Task: estimate the r2SCAN meta-GGA result for LuCl₃ (space group P3̄1m).
Answer: ΔE_f -2.6 eV/atom
In the lab, LuCl3 (C2/m) shows a formation enthalpy of -954 kJ/mol (298 K).

Task: estimate the r2SCAN meta-GGA result for CuV₂S₄ (space group I4₁/amd).
Answer: maximum spin polarization of the current over all directions 0.0 %, maximal altermagnetic spin-splitting energy 0.00 eV, average AM spin splitting 0.000 eV and E(lowest non-altermagnetic order) − E(lowest altermagnetic order) -24.2 meV per magnetic atom

Q: What does r2SCAN meta-GGA give for TiOF (space group I4₁md)?
A: The total magnetic moment per atom is 0.3 μ_B/atom.

Q: What does r2SCAN meta-GGA give for ZrMoCo4Ga2 (space group P4/mmm)?
A: The total magnetic moment per atom is 0.5 μ_B/atom.

Task: estimate the PBEsol+DMFT at 1200 K with a fixed double counting, paramagnetic result for Cu3Au-type MnNi₃ (double counting: fixed, kelvin: 1200).
Answer: band gap of the paramagnetic state from DMFT 0.0 eV, largest long-lived local moment along one axis in paramagnetic DMFT 3.4 Bohr magnetons and largest equal-time local moment along one axis in DMFT 3.59 Bohr magnetons
As measured, MnNi3 (ordered fcc, Pm-3m) has a band gap of 0 eV (metallic, no gap).

Q: What does r2SCAN+rVV10 give for KNbCl6 (space group C2/c)?
A: The total magnetic moment per atom is 0.0 μ_B/atom.

Q: What does r2SCAN+rVV10 give for CsCuCl₃ (space group P6₃)?
A: The ΔE_f is -1.4 eV/atom.

Q: What does r2SCAN meta-GGA give for HfOsSi (space group Ama2)?
A: The volume is 16 Å³/atom.

Q: What does r2SCAN+rVV10 give for AlGeTe (space group R3̄m)?
A: The ΔE_f is -0.3 eV/atom.

Q: What does DFT (PBE) give for Sr2SiS4 (space group Ama2)?
A: The volume is 26 Å³/atom.

Task: estimate the r2SCAN+U result for MgFeO2 (space group P-1).
Answer: total magnetic moment per atom 0.5 μ_B/atom

Q: What does r2SCAN+rVV10 give for LiLaTe₂ (space group R3̄m)?
A: The volume is 31 Å³/atom.

Q: What does DFT (PBE) give for ZnNi₃O₄ (space group C2/m)?
A: The maximum local moment m_max is 1.48 Bohr magnetons, the magnetisation μ_0M is 0.31 T and the E(lowest non-FM order) − E(FM) is -184 meV per magnetic atom.

Q: What does r2SCAN meta-GGA give for V2O5 (space group C2/m)?
A: The theoretical E_g^dir is 2.15 eV.
Experimentally, V2O5 (Pmmn) has a smallest direct gap of 2.3 eV (powder, diffuse reflectance).

Task: estimate the r2SCAN+rVV10 result for RbRu(CN)₃ (space group Fm3̄m).
Answer: ΔE_f -0.2 eV/atom

Task: estimate the r2SCAN meta-GGA result for LuNi4Sb (space group F-43m).
Answer: total magnetic moment per atom 0.3 μ_B/atom

Q: What does r2SCAN+rVV10 give for C₂₈P₁₀SCl₆ (space group P3)?
A: The total magnetic moment per atom is 0.0 μ_B/atom.

Q: What does r2SCAN+U give for PbTiF₆ (space group Fm3̄m) (element: K)?
A: The mean binding energy of potassium in the interstices is 2.38 eV/atom, the average open-circuit voltage (OCV) for K insertion is 2.38 V, the ΔV/V_0 on K insertion is 1.0 %, the moles of K atoms taken up per mole of host formula units is 1 and the decomposition energy after filling with potassium (negative if stable) is 75 meV per atom.

Q: What does r2SCAN+D4 give for Bi3Sb (space group Pnma)?
A: The volume is 34 Å³/atom.

Task: estimate the HSE06 hybrid DFT result for Bi₂O₂(NO₂)Cl (space group Cmm2).
Answer: theoretical E_g^dir 3.26 eV

Q: What does r2SCAN meta-GGA give for TlCu₃Se₂ (space group C2/m)?
A: The volume is 20 Å³/atom.

Task: estimate the r2SCAN meta-GGA result for Ti3Co4GeSi2 (space group P3m1).
Answer: density ρ 6.44 g/cm³, energy relative to competing phases 40 meV per atom and cohesive energy 5.26 eV/atom

Task: estimate the r2SCAN+U result for Rb₂CrCl₅ (space group P4/mmm).
Answer: theoretical band gap 1.9 eV

Q: What does DFT (PBE) give for Sr2BiUTe2 (space group C2/m)?
A: The total magnetic moment per atom is 0.5 μ_B/atom.